Calculated properties

Task: estimate the PBEsol+DMFT result for trigonal Rh₄NiCu₅ (P3m1, trigonal).
Answer: largest lasting moment of a d shell in the paramagnet 0.332 μB, largest instantaneous moment of a d shell 1.285 μB and mass enhancement of the quasiparticles 1.449

Task: estimate the SevenNet-l3i5 (machine-learned potential) result for orthorhombic ordered Hf₀.₅Ti₀.₅NiSi (Amm2, orthorhombic) (+3% biaxial strain in the (001) plane) (remark: doubtful: it relaxed to a cell whose proportions differ from the given one's by over 8%).
Answer: energy relative to the unstrained cell 13.65 meV/atom and mean in-plane stress, positive in tension 4.839 GPa

Task: estimate the DFT (r2SCAN) result for Y3AsO6 (R-3).
Answer: bulk modulus 148 GPa

Q: What does DFT (r2SCAN) give for rhombohedral PtCo₃Ga₄ (R3, rhombohedral) (no spin)?
A: The lattice constant a is 6.619 Å, the lattice constant c is 8.102 Å, the density is 10.55 g/cm³ and the mean distance to the nearest neighbour is 2.403 Å.

Q: What does r²SCAN+D3(BJ)-ATM give for triclinic C₈H₁₄O₆Te₂ (P-1, triclinic) (remark: doubtful)?
A: The hole mass (harmonic mean over directions) is 2.697 m_e.

Task: estimate the BEEF-vdW result for orthorhombic TaSi₃C₄ (Amm2, orthorhombic) (at 6 GPa).
Answer: volume 11 Å³/atom

Q: What does DFT (PBEsol) give for cubic Sc₄C₃ (I-43d, cubic) (+1% biaxial strain in the (001) plane)?
A: The energy relative to the unstrained cell is 1.943 meV/atom and the mean in-plane stress, positive in tension is 2.440 GPa.

Task: estimate the MACE-MPA-0 (machine-learned potential) result for rhombohedral SrB₂PbO₆ (R-3, rhombohedral).
Answer: elastic constant C44 34.02 GPa, Poisson's ratio (Hill average) 0.311, longitudinal speed of sound in a polycrystal 5.266 km/s, transverse speed of sound in a polycrystal 2.759 km/s and elastic Debye temperature 389.3 K

Task: estimate the HSE06+D3(BJ) result for triclinic C₅H₄N₂O₃Te₂ (P-1, triclinic).
Answer: volume 13 Å³/atom

Q: What does rev-vdW-DF2 give for monoclinic ordered CuAlSe₁.₅Te₀.₅ (Pm, monoclinic)?
A: The density of states within about 0.2 eV of the Fermi level is 0.078 states/eV per atom.

Q: What does DFT (PBEsol) give for monoclinic FeTi₂Si₂ (C2/m, monoclinic) (-2% biaxial strain in the (001) plane)?
A: The density of states within about 0.2 eV of the Fermi level is 0.528 states/eV per atom, the energy relative to the unstrained cell is 14.15 meV/atom and the mean in-plane stress, positive in tension is -7.929 GPa.

Q: What does PET-OMat-S (machine-learned potential) give for trigonal Ta₃V₂CN₄ (P3m1, trigonal)?
A: The volume is 10 Å³/atom.

Q: What does DFT (PBEsol) give for tetragonal CuAl₃As₂Te₂ (P-4m2, tetragonal) (remark: without LO-TO splitting)?
A: The highest zone-center phonon is 370 cm-1.

Task: estimate the DFT (r2SCAN) result for rhombohedral TaMoCN (R-3m, rhombohedral).
Answer: density of states within about 0.2 eV of the Fermi level 0.364 states/eV per atom

Q: What does DFT (r2SCAN) give for monoclinic Ag₂InSeS₂ (Cc, monoclinic) (+3% biaxial strain in the (001) plane)?
A: The energy relative to the unstrained cell is 10.71 meV/atom and the mean in-plane stress, positive in tension is 2.382 GPa.

Q: What does TASK give for Rh3Ni (P63/mmc) (at 8 GPa)?
A: The magnetic moment is 0.8 μB/atom.

Task: estimate the DFT (r2SCAN) result for tetragonal FrK₂NbO₄ (I-42m, tetragonal).
Answer: computed smallest direct gap 4.257 eV

Q: What does SevenNet-l3i5 (machine-learned potential) give for Sc2In3YN6 (P3m1)?
A: The volume is 13 Å³/atom.

Task: estimate the hybrid DFT (HSE06) result for α-NiMoO₄ (+0.8% biaxial strain in the (100) plane).
Answer: lattice constant a 9.549 Å, lattice constant b 8.855 Å, lattice constant c 7.691 Å, density 4.905 g/cm³, mean distance to the nearest neighbour 1.821 Å and shortest distance from Ni to its first shell of neighbours 2.005 Å
In experiments on NiMoO4 (C2/m), a = 9.566, b = 8.734, c = 7.649 Å (single crystal, 298 K, X-ray diffraction, on the paper's own axes).

Q: What does AM05 give for tetragonal PbB₂Te₄ (I422, tetragonal)?
A: The volume is 27 Å³/atom.

Task: estimate the vdW-DF3-opt2 result for TiMoTaC3 (P3m1) (at 4 GPa).
Answer: density of states within about 0.2 eV of the Fermi level 0.394 states/eV per atom

Task: estimate the MACE-MPA-0 (machine-learned potential) result for greenockite (CdS) (-2% biaxial strain in the (10-10) plane).
Answer: energy relative to the unstrained cell 4.362 meV/atom and mean in-plane stress, positive in tension -1.289 GPa

Task: estimate the DFT (PBEsol) result for In2Al5P7 (R3m).
Answer: volume 22 Å³/atom

Task: estimate the DFT (PBEsol) result for monoclinic ordered Mg₀.₅Zn₀.₅S₀.₇₅Se₀.₂₅ (C2/m, monoclinic).
Answer: formation energy -1.0 eV/atom

Task: estimate the PET-OMat-S (machine-learned potential) result for monoclinic ordered Sr₁.₅Ca₁.₅Zn (P2/m, monoclinic).
Answer: formation energy -0.1 eV/atom

Q: What does MS0 give for tetragonal CdPd₅AlGa (I4mm, tetragonal)?
A: The volume is 15 Å³/atom.

Task: estimate the DFT (PBEsol) result for Ba2VO3 (C2/m).
Answer: density 6.664 g/cm³, mean distance to the nearest neighbour 2.431 Å, lattice constant a 6.039 Å, lattice constant b 3.516 Å, lattice constant c 8.769 Å and β of the conventional cell 90.19 °

Q: What does hybrid DFT (HSE06) give for tetragonal TaMo₆ (I4/mmm, tetragonal)?
A: The density of states within about 0.2 eV of the Fermi level is 0.293 states/eV per atom.

Q: What does DFT (PBEsol) give for tetragonal V₅RhCd₂ (P-4m2, tetragonal) (on the lattice of V5RhGa2)?
A: The computed band gap is 0.0 eV.

Task: estimate the hybrid DFT (HSE06) result for Ga2Se2Te (I41md) (+1.5% biaxial strain in the (001) plane).
Answer: computed band gap 2.6 eV

Task: estimate the BLYP result for rhombohedral SrCu₆F₈ (R-3, rhombohedral).
Answer: computed band gap 0.5 eV

Q: What does DFT (PBEsol) give for tetragonal PtNi₆Cu (P4/mmm, tetragonal)?
A: The density of states within about 0.2 eV of the Fermi level is 1.384 states/eV per atom, the spin polarisation near the Fermi level is -66.56 %, the shear modulus (Hill average) is 98.36 GPa, the Young's modulus (Hill average) is 257.8 GPa, the elastic constant C11 is 313.4 GPa and the elastic constant C12 is 180.5 GPa.